First-principles data

DFT-r2SCAN run on In2 P1 Sb1 [C2] (remark: doubtful: the gap is so narrow that the bands may be inverted) finished: hole mass (harmonic mean over directions) = 0.065 m_e
DFT-r2SCAN run on Ga4 Se1 Si2 Te1 [I-4] finished: hole mass (harmonic mean over directions) = 0.179 m_e, shear modulus (Hill average) = 36.72 GPa, Young's modulus (Hill average) = 91.61 GPa, energy of mixing from Ga2SiTe and Ga2SiSe in the I-42d structure = 9.412 meV/atom, Poisson's ratio (Hill average) = 0.248, longitudinal speed of sound in a polycrystal = 4.877 km/s
DFT (LDA) run on Sb6S4Se2Te3 [Cm], sheet, 1 layer finished: hole mass (harmonic mean over directions) = 0.491 m_e
GLLB-SC run on Janus SnSSe, isolated sheet, 2 layers thick finished: hole mass (harmonic mean over directions) = 0.437 m_e
DFT-r2SCAN run on Al1 Na1 Po2 [I4/mcm] (remark: doubtful) finished: hole mass (harmonic mean over directions) = 0.616 m_e
rVV10 run on Pt4 S5 Se5 Zr1 [Cm], isolated sheet, 2 layers thick finished: hole mass (harmonic mean over directions) = 0.696 m_e
DFT-PBEsol run on CdZn2Se2Te [P3m1] finished: hole mass (harmonic mean over directions) = 0.174 m_e, shear modulus (Hill average) = 21.42 GPa, Young's modulus (Hill average) = 56.80 GPa, elastic constant C11 = 87.00 GPa, elastic constant C12 = 38.49 GPa
DFT (LDA) run on CuIrS2 [C2/m] finished: hole mass (harmonic mean over directions) = 0.944 m_e
HISS+SOC run on Cd2SPo [I-42d] finished: hole mass (harmonic mean over directions) = 0.131 m_e
rev-vdW-DF2 run on Se5 Te1 [C2] (remark: doubtful: the gap is so narrow that the bands may be inverted) finished: hole mass (harmonic mean over directions) = 0.178 m_e
rVV10 run on Br1 I1 S2 Sc2 [Pmm2] finished: hole mass (harmonic mean over directions) = 0.454 m_e, shear modulus (Hill average) = 19.96 GPa, Young's modulus (Hill average) = 48.45 GPa, Poisson's ratio (Hill average) = 0.214
WC run on SrCaSn [F-43m] (remark: doubtful) finished: hole mass (harmonic mean over directions) = 0.478 m_e
DFT-PBEsol run on Al5 As4 In1 P2 [P1] finished: hole mass (harmonic mean over directions) = 0.251 m_e
r2SCAN+D3(BJ)-ATM run on Y4Cd2MgZnAs4O4 [I-42m] finished: hole mass (harmonic mean over directions) = 0.409 m_e, highest zone-centre vibration of the computed cell = 553.4 cm⁻¹, energy of mixing from Y2CdZnAs2O2 and Y2CdMgAs2O2 in the P-4m2 structure = 2.173 meV/atom
r2SCAN+D3(BJ) run on N2S3Cl2 [P21] finished: hole mass (harmonic mean over directions) = 1.988 m_e
DFT-PBEsol run on Pb4 S1 Se2 Te1 [P21/m] (remark: doubtful: the gap is so narrow that the bands may be inverted) finished: hole mass (harmonic mean over directions) = 0.100 m_e
r2SCAN+D3(BJ)-ATM run on Ca1 Hg1 O2 [P63/mmc] finished: hole mass (harmonic mean over directions) = 1.214 m_e
rVV10 run on In2 S3 [Pbam], isolated sheet, 2 layers thick finished: hole mass (harmonic mean over directions) = 0.585 m_e
DFT-r2SCAN run on InGa2Al3Sb6 [R3] finished: hole mass (harmonic mean over directions) = 0.138 m_e
DFT-r2SCAN run on Hf2 O8 Sn1 Zr1 [P-42m] (remark: doubtful) finished: hole mass (harmonic mean over directions) = 2.072 m_e
DFT-r2SCAN run on Pb5 S1 Se2 Te2 [Immm] (remark: doubtful) finished: hole mass (harmonic mean over directions) = 0.131 m_e
rVV10 run on Bi2SSe2 [R3m], sheet, 1 layer finished: hole mass (harmonic mean over directions) = 1.154 m_e
DFT-PBEsol run on Nb1 O5 Ta1 [Pmc21] (remark: doubtful) finished: hole mass (harmonic mean over directions) = 4.792 m_e
DFT-PBEsol run on C1 O3 Sr1 [P21/m] finished: hole mass (harmonic mean over directions) = 1.940 m_e, shear modulus (Hill average) = 27.54 GPa, Young's modulus (Hill average) = 71.91 GPa, Poisson's ratio (Hill average) = 0.306, longitudinal speed of sound in a polycrystal = 5.147 km/s; vs experiment: C1 O3 Sr1 (Pnma): longitudinal speed of sound = 5.3 km/s (isotropic average from Brillouin elastic constants); C1 O3 Sr1 (strontianite (aragonite type), Pnma): shear modulus = 32 GPa (single crystal, 298 K, from single-crystal stiffnesses, Brillouin spectroscopy)
rVV10 run on Ge1 I2 La2 [P-3m1], isolated sheet, 3 layers thick (remark: doubtful) finished: hole mass (harmonic mean over directions) = 0.320 m_e
DFT (LDA) run on Mg1 S1 Se2 Zn2 [I-4m2] finished: hole mass (harmonic mean over directions) = 0.329 m_e
revTPSS run on Au1 Ba2 I1 O2 [R-3m] (remark: doubtful) finished: hole mass (harmonic mean over directions) = 4.383 m_e
r2SCAN+D3(BJ) run on Mg2VBr6 [C2/m], sheet, 2 layers (remark: doubtful: differences from other cells or methods may come from unequal k-meshes, smearings or other settings) finished: hole mass (harmonic mean over directions) = 3.711 m_e
MS0 run on Re2 S1 Se3 [P-1] (remark: doubtful) finished: hole mass (harmonic mean over directions) = 1.161 m_e
DFT (LDA) run on As1 Cl1 Te1 [P3m1], isolated sheet, 2 layers thick finished: hole mass (harmonic mean over directions) = 0.819 m_e
DFT-r2SCAN run on Pb2CN2Br2 [C2/m] finished: hole mass (harmonic mean over directions) = 0.680 m_e, shear modulus (Hill average) = 13.58 GPa, Young's modulus (Hill average) = 35.70 GPa, Poisson's ratio (Hill average) = 0.315, longitudinal speed of sound in a polycrystal = 2.843 km/s, transverse speed of sound in a polycrystal = 1.478 km/s
r2SCAN+rVV10 run on Cs4 O4 Ru1 [C2/m] (remark: doubtful) finished: hole mass (harmonic mean over directions) = 3.924 m_e